First-principles data

Calculations on LiBa4Tl3 (R-3m) with DFT-r2SCAN yield an E_f of -0.41 eV atom⁻¹.

With DFT-r2SCAN, we obtain for Zr12AuAl3 (P4/mmm) an average Bader charge of Zr of 0.51 e, an average Bader charge of Au of -2.27 e and an average Bader charge of Al of -1.27 e.

With r2SCAN+rVV10, we obtain for Ba2NiBiN (P4/mmm) a total DOS at the Fermi energy calculated with SOC of 0.36 per eV per atom.

With DFT-r2SCAN, we obtain for HfZnPN (R-3m) an average volume per atom of 14.9 Å³ per atom.

With DFT-r2SCAN, we obtain for Mg2Pd5As2 (P4/mmm) an average Bader charge of Mg of 1.62 e, an average Bader charge of Pd of -0.55 e and an average Bader charge of As of -0.24 e.

With DFT-r2SCAN, we obtain for Y3CSe2 (Immm) an interband part of Im ε(ω) at a photon energy of 3 eV of 6.4 and an interband part of Im ε(ω) at a photon energy of 5 eV of 6.4.

With r2SCAN+rVV10, we obtain for C14H12N4PbS2 (Pc) an elastic stiffness constant C44 of 11.7 GPa, an elastic stiffness constant C55 of 11.0 GPa, an elastic stiffness constant C66 of 9.7 GPa, an elastic stiffness constant C15 of 2.7 GPa, an elastic stiffness constant C25 of 1.7 GPa and an elastic stiffness constant C35 of 14.1 GPa.

Experimentally, Sb4Se3S3 (alloy, Pnma) has a band gap of 1.33 eV (nanostructure, optical absorption). With DFT-HSE06, we obtain for Sb4Se3S3 (Pmc2_1) a calculated lowest direct bandgap of 1.60 eV, a calculated band gap including spin-orbit coupling of 1.42 eV and a calculated E_g^dir (with SOC) of 1.54 eV.

Calculations on orthorhombic holmium manganite with r2SCAN+U yield an E_f of -3.08 eV atom⁻¹.

With DFT-r2SCAN, we obtain for BaCu2GeSeS3 (P1) an average Bader charge of Ba of 1.53 e, an average Bader charge of Cu of 0.40 e, an average Bader charge of Ge of 1.31 e, an average Bader charge of Se of -0.81 e and an average Bader charge of S of -0.95 e.

With DFT-r2SCAN, we obtain for Ba2ThO4 (Pbam) an E_f of -3.40 eV atom⁻¹.

With DFT-HSE06, we obtain for YCrPaO6 (P312) a calculated lowest direct bandgap of 2.08 eV and a calculated band gap including spin-orbit coupling of 2.06 eV.

With DFT-r2SCAN, we obtain for Ti2RhSi2 (P4/mbm) a first-neighbor distance r(Rh–Si) of 2.37 angstrom and a first-neighbor distance r(Ti–Si) of 2.59 angstrom.

Calculations on LuAlB4 (Pbam) with DFT-r2SCAN yield a g(E_F) of 0.12 per eV per atom.

Calculations on CrTa2F12 (P-1) with r2SCAN+U+rVV10 yield a net magnetization of 0.27 μB per atom.

Calculations on Ca2Ag4Zn5 (Fmmm) with DFT-r2SCAN yield a hyperbolic bandwidth of 0.00 eV and a mean imaginary part of the interband dielectric function from 800 to 2500 nm of 35.